{"compound": "Bi1 Sb1 Se1 Te2", "space_group": "P2/m, monoclinic", "system": "two-dimensional (2D) nanosheet, 1 layer", "method": "hybrid DFT (HSE06)", "calculated smallest direct gap [eV]": 1.388}
{"compound": "ReSTe", "space_group": "P63mc", "system": "sheet, 1 layer", "method": "PBE+D3(BJ)", "energy of formation [eV per atom]": 0.01}
{"compound": "Al1 In1 O3(112̄0) surface", "space_group": "R3c, rhombohedral", "system": "5.2 Å film", "method": "PET-OMat-S (machine-learned potential)", "surface energy [J/m²]": 1.09}
{"compound": "ferroelectric LiTaO3", "space_group": "R3c", "expt.": "a = 5.153, c = 13.767 Å (powder XRD), density = 7.454 g/cm³ (R3c)", "method": "DFT (PBEsol)", "lattice constant a [Å]": 5.139, "lattice constant c [Å]": 13.77, "density [g/cm³]": 7.463, "mean distance to the nearest neighbour [Å]": 1.944, "shortest distance between two atoms [Å]": 1.922}
{"compound": "Al2AsPO8", "space_group": "I-4", "system": "neutral Al vacancy, 24-atom cell", "method": "DFT (PBEsol)", "net spin moment of the cell [μB]": 2.997, "largest spin moment on one atom [μB]": 0.622}
{"compound": "As2 Ca1 Zn2(112̄0) surface", "space_group": "P3̄m1, trigonal", "system": "8.4 Å film", "method": "HSE06@PBE", "ionization potential [eV]": 4.57}
{"compound": "Al1 As1 Ga4 P4(100) surface", "space_group": "Imm2, orthorhombic", "system": "7.8 Å film", "method": "PBE+D3(BJ)", "ionization potential [eV]": 5.40}
{"compound": "NaYS2", "space_group": "R-3m", "system": "(11-20) surface, 9.8 Å film", "method": "SevenNet-l3i5 (machine-learned potential)", "surface energy [J/m²]": 0.84}
{"compound": "Au1 H4 Li3 O4", "space_group": "Cm, monoclinic", "system": "two-dimensional (2D) nanosheet, 1 layer", "method": "PBE0@PBE", "remark": "doubtful", "electron affinity [eV]": 1.99}
{"compound": "Ir1 Sn2", "space_group": "Fm3̄m, cubic", "system": "Pt at the Ir position, 12.5% Pt", "method": "BLYP", "remark": "doubtful", "density of states within about 0.4 eV of the Fermi level [states/eV per atom]": 0.444}
{"compound": "Na2S", "system": "(111) film, about 11 Å thick, with Ag for the outermost Na", "method": "PBE+D3(BJ)", "electron affinity [eV]": 4.56}
{"compound": "BaSrZr2O6", "space_group": "I-42m", "method": "SevenNet-l3i5 (machine-learned potential)", "energy of formation [eV per atom]": -3.23}
{"compound": "N4 Ta3 W1(100) surface", "space_group": "Imm2, orthorhombic", "system": "4.4 Å film", "method": "DFT (r2SCAN)", "surface energy [J/m²]": 3.15}
{"compound": "η-Hf3N2", "space_group": "R-3m", "system": "neutral N interstitial, 35-atom cell, N-rich", "method": "PET-OMat-S (machine-learned potential)", "defect formation energy [eV]": -3.47}
{"compound": "Cl1 H1 Na2", "space_group": "C2/m, monoclinic", "system": "S at the Cl position, under +0.5% of biaxial strain in the (10-10) plane ({211} on the underlying cubic axes), 1 in 9", "method": "DFT (PBE)", "lattice constant a [Å]": 6.556, "lattice constant b [Å]": 3.794, "lattice constant c [Å]": 6.555, "mean distance from the doped site to its 6 nearest neighbours [Å]": 2.818, "change in volume per atom [%]": 0.703}
{"compound": "Nb1 S4 Sb1", "space_group": "P6̄m2, hexagonal", "system": "Ge at the Sb position, 11.1% Ge", "method": "rVV10", "density of states within about 0.4 eV of the Fermi level [states/eV per atom]": 0.590}
{"compound": "Ca1 Hf1 O6 Pb1 Sn1", "space_group": "Pmm2, orthorhombic", "method": "DFT (PBEsol)", "mean distance from Ca to its 8 nearest neighbours [Å]": 2.682}
{"compound": "Al1 Ga1 O3(112̄0) surface", "space_group": "R3m, rhombohedral", "system": "6.2 Å film", "method": "DFT (PBEsol)", "electron affinity [eV]": 4.49}
{"compound": "ScInO3", "space_group": "R3c", "method": "DFT (r2SCAN)", "energy of formation [eV per atom]": -2.84}
{"compound": "P2 W1", "space_group": "C2/m, monoclinic", "method": "PET-OMAD-S (machine-learned potential)", "energy of formation [eV per atom]": -0.49}
{"compound": "Ca1 F2", "space_group": "Fm3̄m, cubic", "system": "neutral F vacancy, 24-atom cell", "method": "PW91", "net spin moment of the cell [μB]": 1, "largest spin moment on one atom [μB]": 0.038}
{"compound": "Mn1 Te5 Zn4", "space_group": "Cm, monoclinic", "system": "neutral O interstitial, 30-atom cell", "method": "DFT (PBE)", "largest shift of a host atom [Å]": 0.620}
{"compound": "Nb1 P2 Ta1(010) surface", "space_group": "Pc, monoclinic", "system": "14.1 Å film", "method": "DFT (PBEsol)", "mean distance to the nearest neighbour [Å]": 2.475, "distance between the film's outermost nuclei [Å]": 13.10, "shortest distance between two atoms [Å]": 2.363}
{"compound": "Si3 Sn1", "space_group": "R3̄m, rhombohedral", "system": "neutral Si vacancy (next to 4 Si), 32-atom cell", "method": "DFT (r2SCAN)", "density of states within about 0.4 eV of the Fermi level [states/eV per atom]": 0.150}
{"compound": "Ag1 Au1 K4 Sb2", "space_group": "C2/m, monoclinic", "system": "neutral Au-on-Ag antisite defect, 32-atom cell", "method": "DFT (PBE)", "mean outward shift of the defect site's first shell of neighbours [Å]": -0.031, "largest shift of a host atom [Å]": 0.148}
{"compound": "Br1 Cl1 Tl2(112̄0) surface", "space_group": "R3̄m, rhombohedral", "system": "6.8 Å film", "method": "DFT (PBEsol)", "ionization potential [eV]": 5.20}
{"compound": "AlInN2", "space_group": "P-4m2", "method": "DFT (PBEsol)", "volume [Å³ per atom]": 12.8}
{"compound": "Ge3 N8 Si3", "space_group": "Imm2, orthorhombic", "system": "Bi at the Ge position (4-fold site), 1 in 6", "method": "mBJ", "remark": "doubtful", "net spin moment of the cell [μB]": 0.500, "largest spin moment on one atom [μB]": 0.113}
{"compound": "Ta2N", "space_group": "P-31m", "system": "Sb substituting for Ta, 16.7% Sb", "method": "DFT (r2SCAN)", "density of states within about 0.4 eV of the Fermi level [states/eV per atom]": 0.320}
{"compound": "Al2 As3 In8 P6 Sb1", "space_group": "Pm, monoclinic", "method": "PET-MAD-S 1.6 (machine-learned potential)", "volume [Å³ per atom]": 26.2}
{"compound": "NiAs", "system": "(10-10) film, about 9 Å thick, with Bi for the outermost As", "method": "DFT-LDA", "density of states within about 0.2 eV of the Fermi level [states/eV per atom]": 0.731}
{"compound": "Mo2 Nb1 S8 W1", "space_group": "P1, triclinic", "system": "neutral S vacancy (site 1 of 8), 24-atom cell", "method": "r2SCAN+D3(BJ)", "mean outward shift of the defect site's first shell of neighbours [Å]": -0.025, "largest shift of a host atom [Å]": 0.037}